Within PBE0@PBE, HfZr3O8 [P-4m2] (+1.5% biaxial strain in the (100) plane) is found to have a calculated direct band gap of 6.828 eV. Mn6IrPd [P-6m2] (+1.6% uniaxial strain along [0001]) was studied in PBE, where its unit-cell edge length a equals 5.176 Å, its unit-cell parameter c equals 4.094 Å, its mass per unit volume equals 10.98 g/cm^3, its mean nearest-neighbour distance equals 2.427 Å, its minimum first-shell coordination distance d_min of Ir equals 2.591 Å and its first-shell Ir bond distance (max.) equals 2.608 Å. rock-salt SnS [Fm-3m] (+2% biaxial strain in the (001) plane) was studied in SevenNet-l3i5 (machine-learned potential), where its volume per atom equals 25.8 Å³ per atom. Experiment gives unstrained SnS (Fm-3m) a volume of 24.39 Å³/atom (diffraction). Within PET-OMat-S (machine-learned potential), HfTiN2 [P4/mmm] is found to have a lowest optical phonon frequency at Γ (imaginary shown as negative) of 195.9 cm⁻¹. HfMoO₅ [Pmn2₁, orthorhombic] was studied in PBE, where its unit-cell edge length a equals 3.857 Å, its length of lattice vector b equals 3.969 Å, its unit-cell parameter c equals 13.26 Å, its mass per unit volume equals 5.799 g/cm^3, its mean nearest-neighbour distance equals 1.890 Å and its minimum first-shell coordination distance d_min of Mo equals 1.726 Å. Within HSE06@PBE, h-BN [P63/mmc] (-0.5% biaxial strain in the (0001) plane) is found to have a calculated direct band gap of 4.854 eV. In experiments on BN (hexagonal (layered), P63/mmc), the smallest direct gap is 6.42 eV (film, 300 K, photocurrent excitation spectroscopy). Within WC, CaB₆ [Pm3̄m, cubic] is found to have a volume per atom of 10.1 Å³ per atom. Experimentally, it has a volume of 10.21 Å³/atom (diffraction). InAlAsSb [Pmm2] (on the lattice of GaAlAsSb) was studied in PBEsol, where its modulus of rigidity (Hill average) equals 25.24 GPa and its aggregate Young's modulus Y (VRH) equals 68.80 GPa. vacancy-ordered double perovskite Cs₂SnI₆ was studied in PBEsol, where its B_0 equals 11 GPa. Within rev-vdW-DF2, SnC [Imm2, orthorhombic] is found to have an average DOS within approximately ±0.2 eV of the Fermi level of 0.281 states/eV per atom. Within GW (G0W0@PBE), wurtzite CdSe is found to have a calculated E_g of 1.31 eV. When it is measured, the band gap is 1.7 eV (bulk). ScGe₂SbSe₅ [P3m1, trigonal] was studied in rev-vdW-DF2, where its mass per unit volume equals 5.406 g/cm^3, its mean nearest-neighbour distance equals 2.745 Å, its unit-cell edge length a equals 3.961 Å, its unit-cell parameter c equals 15.98 Å and its average distance from the Se site to the atoms in its nearest-neighbour shell equals 2.826 Å.